DFT results

ZnCdCa3As2S2 (space group R-3m) | hybrid DFT (HSE06) | theoretical electronic band gap 1.52 eV
Ta2MgSrBa2O9 (space group P-3m1) | hybrid DFT (HSE06) | theoretical electronic band gap 4.83 eV
ordered In0.5Al0.5P (space group I-42d) | hybrid DFT (HSE06) | theoretical electronic band gap 2.34 eV; vs experiment: In0.5Al0.5P (zincblende random alloy, F-43m): smallest direct gap = 2.6 eV (film, low-temperature optical absorption)
ordered In0.5Al0.5Sb (space group P-4m2) | an optimally tuned hybrid with spin-orbit coupling | theoretical electronic band gap 1.09 eV
Ba3Cu2Se2F4 (space group I4/mmm) | hybrid DFT (HSE06) | theoretical electronic band gap 2.72 eV
VCaTlO5 (space group C2/c) | hybrid DFT (HSE06) | theoretical electronic band gap 3.38 eV
Ga16PtNi7S32 (space group C2/m) | hybrid DFT (HSE06) | theoretical electronic band gap 0.92 eV
In3Zn10Au14Li (space group P1) | DFT (r2SCAN) | theoretical electronic band gap 0.00 eV
Ga4Mg7PbAg4Se16 (space group P1) | HSEsol | theoretical electronic band gap 1.40 eV
NaAlO2 (space group Cc) | hybrid DFT (HSE06) | theoretical electronic band gap 4.74 eV
Ti4KGeO2Te2 (space group P4mm) | DFT (r2SCAN) | theoretical electronic band gap 0.00 eV
CuTbTeS (space group P21/c) | hybrid DFT (HSE06) (remark: 4f levels left out) | theoretical electronic band gap 1.13 eV
MoMnSr2O6 (space group P21/c) | r2SCAN+U | theoretical electronic band gap 1.34 eV
SnTe (space group Pnma) | hybrid DFT (HSE06) | theoretical electronic band gap 0.47 eV; vs experiment: SnTe (rock salt): band gap = 0.18 eV (300 K, direct)
Ga4CuAs3S2 (space group I-4m2) | DD-r2SCANH with spin-orbit coupling | theoretical electronic band gap 1.03 eV
ScAgBaSeS2 (space group P21/m) | DD-RSH-CAM with spin-orbit coupling | theoretical electronic band gap 1.60 eV
Al2CsSbTe2 (space group P-4m2) | optB86b-vdW | theoretical electronic band gap 1.04 eV
WTi15Zn16O48 (space group R3) | r2SCANh | theoretical electronic band gap 1.38 eV
ordered BeTe0.5Se0.5 (space group I-42d) | G0W0 with spin-orbit coupling | theoretical electronic band gap 3.42 eV
VO (space group Pmmn) | hybrid DFT (HSE06) | theoretical electronic band gap 3.32 eV
BeCd2HgO4 (space group Pmn21) | hybrid DFT (HSE06) | theoretical electronic band gap 1.28 eV
AlGa2InHg2S8 (space group P-4) | HSE06+D3 | theoretical electronic band gap 2.72 eV
CdTeI6 (space group R3) | hybrid DFT (HSE06) | theoretical electronic band gap 2.48 eV
TiTl2O5 (space group Pbam) | hybrid DFT (HSE06) | theoretical electronic band gap 1.84 eV
AlP (space group P2/m) | an optimally tuned hybrid | theoretical electronic band gap 2.29 eV; vs experiment: AlP (zinc blende, F-43m): band gap = 2.43 eV (298 K)
Nb2CSe2 (space group P-3c1) | r2SCAN+rVV10 | theoretical electronic band gap 0.00 eV
HgAgPd4Y (space group Cmmm) | DFT (r2SCAN) | theoretical electronic band gap 0.00 eV
BaMoO3 (space group P4/mmm) | r2SCAN+U | theoretical electronic band gap 0.88 eV
V2NbTlO8 (space group Pbcm) | DFT (r2SCAN) | theoretical electronic band gap 2.58 eV
skippenite (Bi2TeSe2) (space group R-3m) | HSE06 with spin-orbit coupling | theoretical electronic band gap 0.40 eV; vs experiment: Bi2TeSe2 (alloy, R-3m): band gap = 0.25 eV (ARPES at 10-80 K)
GaBeAsTe (space group R3m) | G0W0 with spin-orbit coupling | theoretical electronic band gap 1.80 eV
Mg11(CN2)9(OH)2Cl2 (space group P-3m1) | hybrid DFT (HSE06) | theoretical electronic band gap 2.73 eV